Bi1 Cr1 O3 (space group Pm-3m, No. 221)
functional: HSE06
calculated bandgap energy: 1.39 eV
lab value: Bi1 Cr1 O3 (monoclinic distorted perovskite, C2/c): band gap 1.4 eV (powder, soft X-ray emission and absorption)